tetragonal NbRu (P4/nmm, tetragonal) / SevenNet-l3i5 (machine-learned potential) / V/N 16 Å³ per atom [observed: NbRu (P4/mmm): volume = 15.88 Å³/atom (diffraction)]
tetragonal Zr<sub>4</sub>PtCu (I422, tetragonal) / DFT-r2SCAN / V/N 20 Å³ per atom